First-principles data

Compound	Symmetry	Case	Theory	Average volume per atom [Å^3/atom]	experiment
TcTiPb2O6	C2/m, no. 12	-	hybrid DFT (HSE06)	12.3	-
KMo3S3	P63/m	-	r2SCAN+rVV10	20.7	-
monogermane	Imm2, no. 44	-	r2SCAN+rVV10	11.2	-
BiCuNa2	Cmcm, no. 63	-	DFT (r2SCAN)	25.6	-
copper dichloride	I-42d, no. 122	-	r2SCAN+rVV10	22.9	CuCl2 (C2/m): volume 21.92 Å³/atom (diffraction)
TlK	R-3, no. 148	no spin	DFT (r2SCAN)	42.8	-
SnFeSe2	P21/m, no. 11	-	DFT (PBE)	27.8	-
LiNaO	Pnma, no. 62	-	DFT (r2SCAN)	9.7	-
Mg4MnS5	I4/mmm	-	DFT (r2SCAN)	17.6	-
C2H6O2S	Cmcm, no. 63	-	r2SCAN+D4	9.1	volume 9.22 Å³/atom (4 K, diffraction)
Eu4H3Cl5	P-42m	-	DFT (PBE)	21.1	-
Cs2CuAlF6	P4/mmm	-	DFT (r2SCAN)	16.5	-
Sn2AgSbTe4	P4/mmm, no. 123	-	r2SCAN+rVV10	29.5	-
FeSbSe	P21/c, no. 14	-	DFT (r2SCAN)	18.0	-
Ta4BTe	Cmcm, no. 63	-	DFT (PBE)	18.0	-
Ni6Fe2MgGe4	P6/mmm, no. 191	-	DFT (r2SCAN)	12.8	-